Computed values

C6H13FO5 (P21)
functional: r2SCAN+rVV10
nearest-neighbour H–O distance: 0.97 Å
nearest-neighbour C–H distance: 1.09 Å
nearest-neighbour C–F distance: 1.42 Å

Ba5Rh (Pmma)
functional: r²SCAN
⟨V_Bader⟩(Ba): 52.3 Å³
⟨V_Bader⟩(Rh): 43.8 Å³

NbPOCl8 (Pnma)
functional: r2SCAN+rVV10
EFG V_zz (Nb): 4.59 ×10²¹ V/m²
(V_xx − V_yy)/V_zz at the Nb site: 0.99
unsigned quadrupole coupling constant (QCC) of Nb: 35.5 MHz
Nb NQR frequency ν_NQR (highest line): 5.41 MHz
EFG V_zz (P): -4.42 ×10²¹ V/m²
(V_xx − V_yy)/V_zz at the P site: 0.10

CaIrGe (P21/c)
functional: r²SCAN
perceptual lightness L*: 72
redness (a*): 4
CIELAB b*: -1
metric chroma C*_ab: 5

BaSr2Cd4 (Immm)
functional: r²SCAN
average net Bader charge per Ba atom: 1.20 e
average net Bader charge per Sr atom: 1.26 e
average net Bader charge per Cd atom: -0.93 e

C7H8ClNO2 (P21/c)
functional: r2SCAN+rVV10
nearest-neighbour H–O distance: 1.01 Å
nearest-neighbour H–N distance: 1.04 Å
nearest-neighbour C–H distance: 1.08 Å
nearest-neighbour C–O distance: 1.23 Å
smallest carbon–carbon separation d_min: 1.38 Å
nearest-neighbour H–Cl distance: 2.01 Å

Ti8Zn (I4/mmm)
functional: r²SCAN
absorption cross section per unit volume of a small sphere in water from 400 to 700 nm: 14 μm²/μm³
absorption cross section per unit volume of a small sphere in water from 700 to 1350 nm: 4.6 μm²/μm³

beta-NaFeO2-type zinc germanium dinitride
functional: HSE06
theoretical bandgap energy: 3.25 eV
measured: band gap = 3.2 eV (powder, diffuse reflectance at room temperature)

Mo3Te2S4 (P3m1)
functional: r2SCAN+rVV10
perceptual lightness L*: 70
redness (a*): 0.00
CIELAB b*: -6
metric chroma C*_ab: 6

Y3Ir (Cmcm)
functional: r²SCAN
formation energy from the elements: -0.56 eV per atom

LaTiRh2Al (I-4m2)
functional: r²SCAN
formation energy from the elements: -0.83 eV per atom

SbP2O7 (P21)
functional: r²SCAN
nearest-neighbour P–O distance: 1.52 Å
nearest-neighbour Sb–O distance: 2.09 Å

Rb3Nd2TbS6 (C2/m)
functional: r2SCAN+rVV10
nearest-neighbour Tb–S distance: 2.79 Å
nearest-neighbour Nd–S distance: 2.86 Å
nearest-neighbour Rb–S distance: 3.30 Å

NaTl2Rh3O8 (R3m)
functional: r²SCAN
resistivity × MFP, worst axis: 595 ×10⁻¹⁶ Ω m²

Pd5AgZn6 (Cmmm)
functional: r²SCAN
volume per atom: 14.2 A^3/atom

KHC5O4S2 (P21/c)
functional: r2SCAN+rVV10
formation energy from the elements: -0.73 eV per atom

CoNi4Cu (P4/mmm)
functional: r²SCAN
11 component of the elastic stiffness tensor in Voigt notation: 383 GPa
12 component of the elastic stiffness tensor in Voigt notation: 90.1 GPa
13 component of the elastic stiffness tensor in Voigt notation: 168 GPa
33 component of the elastic stiffness tensor in Voigt notation: 285 GPa
44 component of the elastic stiffness tensor in Voigt notation: 134 GPa
66 component of the elastic stiffness tensor in Voigt notation: 36.6 GPa

C24H28B2N4Ni (P-1)
functional: r2SCAN+rVV10 shifted to the HSE06 gap
long-wavelength index of refraction: 1.75
clamped-ion dielectric permittivity ε(∞): 3.07
refractive index at 589 nm: 1.79
birefringence in the long-wavelength limit: 0.183
birefringence at 589 nm: 0.197
Abbe number V_d: 30

C7H6N4Zn (C2/c)
functional: r2SCAN+rVV10
EFG V_zz (Zn): -1.91 ×10²¹ V/m²
(V_xx − V_yy)/V_zz at the Zn site: 0.98
unsigned quadrupole coupling constant (QCC) of Zn: 5.64 MHz
Zn NQR frequency ν_NQR (highest line): 1.50 MHz

Sc3Mn (Cmcm)
functional: r²SCAN
formation energy from the elements: -0.02 eV per atom

Rb2TlBiF6 (P21/c)
functional: r²SCAN
bismuth 6s occupation number per atom: 1.8
band center ε_6s − E_VBM of occupied Bi states: -8.05 eV
bismuth 6p occupation number per atom: 1.0
band center ε_6p − E_VBM of occupied Bi states: -4.69 eV
fluorine 2p occupation number per atom: 5.7
band center ε_2p − E_VBM of occupied F states: -3.40 eV

Sr2Co2CP2 (C2/m)
functional: r²SCAN
DOS at the Fermi level: 0.43 per eV per atom

MgInGaSe4 (I-4)
functional: r2SCAN+rVV10 shifted to the HSE06 gap
refractive index at 589 nm (E ⊥ c): 2.69
refractive index along the c axis at 589 nm: 2.67

Ni3Bi4 (C2/m)
functional: r²SCAN
remark: metallic, and in good metals electrons carry most of the heat
bulk modulus divided by modulus of rigidity: 2.18
longitudinal sound velocity v_L: 3.30 km s⁻¹
speed of sound (transverse waves): 1.76 km s⁻¹
mean acoustic wave velocity: 1.97 km s⁻¹
θ_D: 211 K
minimal lattice thermal conductivity (k_min): 0.49 W/m-K

anhydrous calcium sulfate (CaSO4) (Pmn21)
functional: r²SCAN
effective electron mass in the c direction: 0.50 mₑ
effective mass of electrons along the crystallographic b axis: 0.51 mₑ
conduction-band effective mass along a: 0.54 mₑ

Ca2Ir3ZnGe4 (P-4m2)
functional: r²SCAN
average net Bader charge per Ca atom: 1.43 e
average net Bader charge per Ir atom: -1.24 e
average net Bader charge per Zn atom: 0.28 e
average net Bader charge per Ge atom: 0.14 e

Ag3SbSe4 (Pmn21), 121Sb Mössbauer effect
functional: r2SCAN+rVV10
Sb Mössbauer shift δ (w.r.t. InSb): 0.35 mm/s
Sb Mössbauer quadrupole coupling constant e²qQ: 0.38 mm/s
EFG V_zz (Sb): -0.86 ×10²¹ V/m²
(V_xx − V_yy)/V_zz at the Sb site: 0.74

CaP2O6 (P21/c)
functional: r²SCAN
average electron effective mass: 0.56 mₑ

SrLa3In4 (P4/mmm)
functional: r²SCAN
unsigned quadrupole coupling constant (QCC) of In: 38.2 MHz
In NQR frequency ν_NQR (highest line): 6.13 MHz

Co2Ni (Cmcm)
functional: HSE06
theoretical bandgap energy: 0.00 eV

BaRh4O8 (R-3m)
functional: r²SCAN
nearest-neighbour Rh–O distance: 1.99 Å
nearest-neighbour Ba–O distance: 2.72 Å

CaPdZn2Ga (Imm2)
functional: r²SCAN
imaginary part of the interband dielectric function at 3 eV: 4.5
imaginary part of the interband dielectric function at 5 eV: 5.7